## orthorhombic Ge in Cmcm
SevenNet-l3i5 (machine-learned potential) results
bulk modulus: 43 GPa
experiment: Ge (phase not stated): bulk modulus 75.4 GPa (273 K, cubic, from single-crystal elastic constants)

## hexagonal Sc7V in P-6m2
PET-OMat-S (machine-learned potential) results
shear modulus (Hill average): 20.42 GPa
Young's modulus (Hill average): 54.55 GPa
elastic constant C11: 78.94 GPa
elastic constant C12: 52.79 GPa
elastic constant C13: 34.74 GPa
elastic constant C33: 95.97 GPa

## Be12Pt in I4/mmm
CHGNet 0.3.0 (machine-learned potential) results
remark: without LO-TO splitting
highest zone-center phonon frequency: 670 cm⁻¹

## rhombohedral AgGaO2 in R-3m, constrained to the AgInO2 lattice
GGA-PBEsol results
remark: without LO-TO splitting
highest zone-center phonon frequency: 513 cm⁻¹
experiment: unstrained AgGaO2 (3-layer polytype, R-3m): highest zone-centre phonon 674 cm⁻¹ (powder, Raman)

## tetragonal Cu2GaAlTe4 in I-4, uniaxially strained by +2.4% along [100], zero transverse strain
PBE+D3(BJ) results
remark: doubtful: the gap is so narrow that the bands may be inverted
hole mass (harmonic mean over directions): 0.097 m_e

## Ag2CuSn in P3m1, at 10 GPa
WC results
remark: doubtful
mean Fermi velocity: 9.947 10⁵ m/s

## orthorhombic GaAl2Sb3 in Imm2
PET-OMAD-S (machine-learned potential) results
volume: 28.9 Å³ per atom

## monoclinic Hf2SiGeO8 in P2/m
HSE results
calculated smallest direct gap: 3.497 eV

## trigonal YScInN3 in P3m1
AM05 results
calculated smallest direct gap: 1.987 eV

## NbWS4, 2D sheet
GGA-PBE results
remark: without LO-TO splitting
highest zone-center phonon frequency: 390 cm⁻¹

## alpha-GeTe, +2% (0001) biaxial strain, out-of-plane dimension fixed
PET-OMat-S (machine-learned potential) results
lowest optical phonon at the zone centre (negative if imaginary): 90.32 cm⁻¹

## tetragonal SrAsNO2 in I4/mcm, constrained to the SrSbNO2 lattice
GGA-PBEsol results
remark: doubtful
density of states within about 0.4 eV of the Fermi level: 0.419 states/eV per atom

## orthorhombic Ga2SbP2As in Imm2
GGA-PBEsol results
remark: without LO-TO splitting
highest zone-center phonon frequency: 375 cm⁻¹

## SiGe in P3m1, -0.5% uniaxial strain along [1-100]
GFN1-xTB (tight binding) results
energy relative to the unstrained cell: 0.201 meV/atom
uniaxial stress, positive in tension: -0.555 GPa

## cubic LaOs4As12 in Im-3
GGA-PBE results
density of states within about 0.4 eV of the Fermi level: 0.304 states/eV per atom

## zinc-blende AlAs in F-43m, +2% biaxial strain in the (111) plane
GGA-PBEsol results
calculated band gap: 1.21 eV
experiment: unstrained AlAs (zinc blende, F-43m): band gap 2.15 eV (300 K, indirect)